Computed values

According to r²SCAN, Co16Si7BP8 [P1, No. 1] has a K0 of 214 GPa.
At the r2SCAN+rVV10 level, CsTlTe2 [I4/mcm] shows a K0 of 18 GPa.
At the r²SCAN level, tungsten pentoxide [P-1, No. 2] shows a K0 of 148 GPa.
According to PBEsol, Cr4SiB4 [Immm, No. 71] has a K0 of 301 GPa.
At the r²SCAN level, ScAg2In [Fm-3m, No. 225] shows a K0 of 96 GPa.
According to r²SCAN, CsLuSc2Hf2N6 [P-3m1] has a K0 of 163 GPa.
At the r2SCAN+rVV10 level, MnIn17Ga18As35S [Pm, No. 6] shows a K0 of 66 GPa.
At the r²SCAN level, aluminium fluoride [P1, No. 1] shows a K0 of 47 GPa. In the lab, AlF3 (R-3c) shows a bulk modulus of 53.06 GPa (powder, 295 K, diamond-anvil X-ray diffraction).
At the r²SCAN level, Zn2Sn3Ta2O13 [P-1, No. 2] shows a K0 of 150 GPa.
At the r2SCAN+rVV10 level, Na3ScCl6 [P63/mcm, No. 193] shows a K0 of 20 GPa.
At the r²SCAN level, Ni4Cu2Be3Si3 [P63/mmc] shows a K0 of 182 GPa.
According to r²SCAN, Ba3Nb8O11F2 [I4/mmm, No. 139] has a K0 of 154 GPa.
According to r²SCAN, KY2Th6Al14Te2 [R-3m, No. 166] has a K0 of 68 GPa.
At the r²SCAN level, PdPS [Pbcn] shows a K0 of 54 GPa.
At the r²SCAN level, KCuU2V2O12 [Pc, No. 7] shows a K0 of 45 GPa.
At the r2SCAN+rVV10 level, B14As3P11 [P3m1] shows a K0 of 165 GPa.